UZr2C3 (space group No. 71); DFT (PBEsol); phonon-limited resistivity at 300 K along the best direction: 9.76 μΩ cm; ratio of the highest to the lowest resistivity by direction: 1.97; phonon-limited resistivity at 77 K by Ziman's formula: 0.85 μΩ cm; rise of the phonon-limited resistivity with temperature at 300 K: 0.469 % per K; Drude lifetime of the electrons at 300 K: 23.0 fs; plasma energy in PBEsol: 3.98 eV
ε-NbN (space group No. 194); DFT (PBEsol); phonon-limited resistivity at 300 K along the best direction: 16.73 μΩ cm; ratio of the highest to the lowest resistivity by direction: 1.06; phonon-limited resistivity at 77 K by Ziman's formula: 1.08 μΩ cm; rise of the phonon-limited resistivity with temperature at 300 K: 0.49 % per K; Drude lifetime of the electrons at 300 K: 38.1 fs; plasma energy in PBEsol: 2.74 eV [lab value: NbN (Fm-3m): plasma energy 7.17 eV (film, 295 K, Drude-Lorentz fit to published optical spectra)]
SrAg2Ge2 (space group I4/mmm); DFT (PBEsol); phonon-limited resistivity at 300 K along the best direction: 8.16 μΩ cm; ratio of the highest to the lowest resistivity by direction: 1.89; phonon-limited resistivity at 77 K by Ziman's formula: 2.19 μΩ cm; rise of the phonon-limited resistivity with temperature at 300 K: 0.352 % per K; Drude lifetime of the electrons at 300 K: 13.7 fs; plasma energy in PBEsol: 5.48 eV
RbRhP (space group No. 129); DFT (PBEsol); phonon-limited resistivity at 300 K along the best direction: 20.19 μΩ cm; ratio of the highest to the lowest resistivity by direction: 7.44; phonon-limited resistivity at 77 K by Ziman's formula: 3.91 μΩ cm; rise of the phonon-limited resistivity with temperature at 300 K: 0.381 % per K; Drude lifetime of the electrons at 300 K: 18.6 fs; plasma energy in PBEsol: 3.05 eV